{"formula": "BaIr₂Pd", "sg": "#160", "xc": "LDA", "calculated Eg [eV]": 0.0}
{"formula": "FeB₂", "sg": "#62", "xc": "HSE06", "calculated Eg [eV]": 1.2}
{"formula": "YSc₂InN₄", "sg": "#123", "case": "(001) plane strained biaxially by -1%", "xc": "MACE-MPA-0 (machine-learned potential)", "cell volume per atom [Å³/atom]": 13}
{"formula": "Rh₂Sn₃Pb", "sg": "#42", "xc": "r2SCAN", "lowest optical phonon frequency at Γ (imaginary shown as negative) [cm-1]": 81.47}
{"formula": "CaAuRuSi2", "sg": "I-4m2", "xc": "PBEsol", "lowest optical phonon frequency at Γ (imaginary shown as negative) [cm-1]": 114.2}
{"formula": "RuTiAl", "sg": "I4mm", "xc": "LAK", "net spin moment [μB per atom]": 0.3}
{"formula": "NaHgSb", "sg": "#129", "xc": "r2SCAN+rVV10", "near-Fermi-level density of states (DOS, window half-width ≈ 0.2 eV) [states/eV per atom]": 0.232}
{"formula": "ordered FrCs₀.₅K₁.₅Cl₃", "sg": "#12", "xc": "HSE06", "calculated lowest direct bandgap [eV]": 5.914}
{"formula": "SrZn₃Ga", "sg": "#107", "xc": "LDA", "near-Fermi-level density of states (DOS, window half-width ≈ 0.2 eV) [states/eV per atom]": 0.446}
{"formula": "MoAgNi₂", "sg": "#119", "xc": "HSE06", "cell volume per atom [Å³/atom]": 13}
{"formula": "TlSbF₄", "sg": "#5", "case": "(001) plane strained biaxially by +2%", "xc": "HSE06", "lowest optical phonon frequency at Γ (imaginary shown as negative) [cm-1]": 37.92}
{"formula": "In₂AlN₃", "sg": "#156", "case": "pressure: 10 GPa", "xc": "GLLB-SC", "calculated lowest direct bandgap [eV]": 1.304}
{"formula": "NbIr", "sg": "#123", "case": "(110) plane strained biaxially by +1.6%", "xc": "N12", "cell volume per atom [Å³/atom]": 16, "experimental value": "unstrained NbIr (P4/mmm): volume 15.66 Å³/atom (diffraction)"}
{"formula": "ordered Sc₀.₅In₀.₂₅Al₀.₂₅N", "sg": "#10", "xc": "PBEsol", "electron effective mass [m_e]": 0.49}
{"formula": "Li₂PdH₆", "sg": "#225", "xc": "PBEsol", "remark": "without LO-TO splitting", "top zone-centre optical mode [cm-1]": 1978}
{"formula": "L12 CrPt₃", "xc": "BEEF-vdW", "cell volume per atom [Å³/atom]": 15, "experimental value": "volume 14.52 Å³/atom (diffraction)"}
{"formula": "BaSnV₂O₈", "sg": "#164", "xc": "r2SCAN", "remark": "without LO-TO splitting", "top zone-centre optical mode [cm-1]": 983}
{"formula": "Ag3AuAl", "sg": "Cm", "xc": "HISS", "near-Fermi-level density of states (DOS, window half-width ≈ 0.4 eV) [states/eV per atom]": 0.232, "alloy formation enthalpy from the I4/m parent compounds Au₄Al and Ag₄Al [meV per atom]": -29.70}
{"formula": "TiZr₂S₂Se₄", "sg": "#12", "case": "(010) in-plane biaxial strain of +2.25%, no out-of-plane cell relaxation", "xc": "rVV10", "E(ε) − E(0) [meV per atom]": 6.414, "⟨σ∥⟩ (tension positive) [GPa]": 1.803}
{"formula": "ordered MgSe₀.₅Te₀.₅", "sg": "#166", "xc": "r2SCAN", "unit-cell parameter a [Å]": 4.036, "lattice parameter c [Å]": 19.80, "D_calc [g/cm^3]": 4.551, "average nearest-neighbor distance [Å]": 2.825, "distance from magnesium to the closest atom in its first coordination shell [Å]": 2.793, "maximum distance from Mg to its first-shell neighbors [Å]": 2.920}
{"formula": "AuPSeS", "sg": "#1", "xc": "rVV10", "ΔHf [eV/atom]": -0.1}
{"formula": "Mn₂CoIn", "sg": "#216", "case": "(111) plane strained biaxially by -1%", "xc": "r2SCAN", "remark": "not the ground state", "lowest optical phonon frequency at Γ (imaginary shown as negative) [cm-1]": 141.6}
{"formula": "Ce₃GaN", "sg": "#221", "xc": "PBEsol", "cell volume per atom [Å³/atom]": 22}
{"formula": "double perovskite Sr2AlTaO6", "sg": "Fm-3m", "xc": "PBEsol", "cell volume per atom [Å³/atom]": 12}